At the r²SCAN level, RbMgTlF4 (space group I4mm) (+2.4% biaxial strain in the (001) plane) (remark: without LO-TO splitting) shows an ω_max(Γ) of 472 cm^-1.

According to optB88-vdW, cubic potassium gold telluride (KAuTe) (space group F-43m) (remark: without LO-TO splitting) has an ω_max(Γ) of 152 cm^-1.

At the vdW-DF2 level, AlInSbBi (space group Pmm2) (-2.4% biaxial strain in the (010) plane, other dimensions held) (remark: without LO-TO splitting) shows an ω_max(Γ) of 274 cm^-1.

At the r²SCAN level, rhombohedral Al4As4CdSe (space group R3m) (remark: without LO-TO splitting) shows an ω_max(Γ) of 392 cm^-1.

At the r²SCAN level, cubic Mg4P6SSb12 (space group I-43m) (remark: without LO-TO splitting) shows an ω_max(Γ) of 348 cm^-1.

According to PBEsol, calcite-type BGaO3 (space group R-3c) (uniaxially strained by -0.8% along [0001]) (remark: without LO-TO splitting) has an ω_max(Γ) of 1232 cm^-1.

At the HSE06 level, cubic Nb-V-Mo compound NbVMo2 (space group F-43m) (remark: without LO-TO splitting) shows an ω_max(Γ) of 291 cm^-1.

At the r²SCAN level, Al5P3As2 (space group R3m) (remark: without LO-TO splitting) shows an ω_max(Γ) of 471 cm^-1.

According to HSE06, cubic barium niobium tin oxide (Ba2NbSnO6) (space group Fm-3m) (remark: without LO-TO splitting) has an ω_max(Γ) of 737 cm^-1.

According to HSE06, trigonal potassium tantalum bismuth oxide (K3Ta2BiO9) (space group P-3m1) (+2.25% equibiaxial strain in (0001), other strain components zero) (remark: without LO-TO splitting) has an ω_max(Γ) of 834 cm^-1.

At the MACE-MPA-0 (machine-learned potential) level, orthorhombic ordered Rb0.5Na0.5HI2 (space group I222) (remark: without LO-TO splitting) shows an ω_max(Γ) of 925 cm^-1.

According to PBEsol, monteponite (CdO) (remark: without LO-TO splitting) has an ω_max(Γ) of 253 cm^-1. Experiment gives CdO (Fm-3m) a highest zone-centre phonon of 262 cm⁻¹ (rocksalt, infrared measurements).